Calculated properties

MgZn2Te3 (Imm2) by PET-OMAD-S (machine-learned potential) -> V/N 29.7 Å³/atom
HfTi2GeO8 (Pmmm) by DFT (r2SCAN) -> V/N 10.7 Å³/atom
SnS2 (R-3m) by PET-MAD-S 1.6+D3(BJ) (machine-learned potential) -> V/N 22.9 Å³/atom
Ca2MgO3 (Immm), at 4.5 GPa by DFT (r2SCAN) -> V/N 11.9 Å³/atom
Fe6SiGe2 (P-62m) by HSE12 (remark: doubtful: it relaxed to a cell whose proportions differ from the given one's by over 8%) -> V/N 13.4 Å³/atom
WMo2S4Te2 (Cm), uniaxially strained by +2% along [010] by rVV10 -> V/N 21.4 Å³/atom
LaPd2Al (R-3m) by hybrid DFT (HSE06) -> V/N 20.9 Å³/atom
NbVC (I-42d) by PET-MAD-S 1.6 (machine-learned potential) -> V/N 12.7 Å³/atom
Hg2ZnSe3 (P3m1), P = 4 GPa by DFT (LDA) -> V/N 24.3 Å³/atom
ordered Sn0.4Si0.4Ge0.2 (R3m) by DFT (r2SCAN) -> V/N 26.3 Å³/atom
ZnGa2ZrN4 (I-4) by PBEsol0 -> V/N 12.2 Å³/atom
Tl6MoO12 (R-3) by r²SCAN+rVV10 -> V/N 13.4 Å³/atom
TaWV2C4 (P2/m) by DFT (r2SCAN) -> V/N 9.9 Å³/atom
Ag2ZnIn2Se4S (Cm) by HSE12s+SOC -> V/N 26.4 Å³/atom
TaSn3S4Se4 (P3m1) by SCAN+rVV10 -> V/N 24.6 Å³/atom
PdNi2Ge4 (R-3m) by hybrid DFT (HSE06) -> V/N 15.1 Å³/atom
Hf3TiRu2Pt2Sb4 (C2) by hybrid DFT (HSE06) -> V/N 20.4 Å³/atom
ordered In0.8Ga0.2P (I-4), uniaxially strained by -1.5% along [100] by MACE-MPA-0 (machine-learned potential) -> V/N 25.4 Å³/atom
Pt4SiGe3 (Pm) by PET-OMAD-S (machine-learned potential) -> V/N 15.8 Å³/atom
sinoite (Si2N2O), (100) biaxial strain, ε = -1.6% by OFR2 -> V/N 11.6 Å³/atom; vs measured: unstrained Si2N2O (Cmc21): volume 11.70 Å³/atom (diffraction)
RhAl3S6 (R-3), uniaxially strained by -0.8% along [0001] by r²SCAN+SOC -> V/N 17.5 Å³/atom
CaB2SiO6 (R-3) by DFT-PBEsol -> V/N 9.4 Å³/atom
ordered In2.5Ga0.5S4 (I-4), P = 4 GPa by hybrid DFT (HSE06) -> V/N 21.5 Å³/atom
Ta2P3 (P-6m2) by DFT-PBEsol -> V/N 16.4 Å³/atom